crystal  space group  case  theory  volume per atom [Å³ per atom]  measured
LaTiTaO6  No. 33  -0.75% biaxial strain in the (001) plane  PET-OMAD-S+D3(BJ) (machine-learned potential)  12.3  -
TiNbN2  No. 12  -  rSCAN  10.2  -
InAlSb2  P-4m2  at 4 GPa  PBEsol  29.7  -
silica (SiO2)  No. 180  -  r2SCAN  13.6  volume 13.23 Å³/atom (diffraction)
GeZnO2  No. 31  -  MACE-MPA-0 (machine-learned potential)  15.7  -
CuScTe2  No. 166  -  PBE  24.4  -
Li4Mg2PbSn  No. 166  -1.5% uniaxial strain along [0001]  r2SCAN  18.7  -
CuPt-ordered GaAlAs2  R3m  at 1 GPa  PBEsol  22.5  -
RuBi2FeO6  R3  -  PBEsol  12.1  -
WTaS2Se2  No. 187  -  LDA  19.0  -
HfZrTiN3  No. 44  -  SevenNet-0 (machine-learned potential)  11.3  -
Li2CuN  No. 156  -  PBE  11.3  -
GeSi2O6  No. 21  +2.4% biaxial strain in the (100) plane  PBEsol  15.0  -
rhombohedral antimony  No. 166  -2% biaxial strain in the (0001) plane  SevenNet-0 (machine-learned potential)  31.5  unstrained Sb (R-3m): volume 29.99 Å³/atom (78 K, diffraction)
antiperovskite Ca3SnO  No. 221  -  optB86b-vdW  22.0  volume 22.59 Å³/atom (diffraction)
PbHgTe2  No. 156  -  PBEsol  39.8  -